Computed values

Pd (Fm-3m), -3% biaxial strain in the (001) plane, other dimensions held by MEAM (force field) => total energy per atom referenced to zero strain 38.21 meV per atom, average of the two in-plane principal stresses (tension taken as positive) -15.17 GPa
4H-ZnS (P63mc) by PBEsol => elastic stiffness c33 144.6 GPa, elastic stiffness c44 29.37 GPa, Poisson's ratio (Hill) 0.310, aggregate compressional wave velocity VP 5.450 km/s, isotropic aggregate VS 2.861 km/s, Debye temperature from elastic constants 355.6 K [experiment: ZnS (F-43m): Poisson's ratio 0.32 (295 K, Voigt-Reuss-Hill average of measured elastic constants), longitudinal speed of sound 5.4 km/s (from the elastic moduli and density); ZnS (sphalerite, F-43m): transverse speed of sound 2.56 km/s; ZnS (zincblende, F-43m): Debye temperature 315 K]
zinc-blende AlP, pressure: 2 GPa by rSCAN => directionally averaged hole effective mass (harmonic mean) 0.368 m_e
ZnO (F-43m, cubic), +3% (111) biaxial strain by PBE+D3 => atomic volume 12.7 Å³/atom [experiment: unstrained ZnO (P63mc): volume 11.90 Å³/atom (298 K, diffraction)]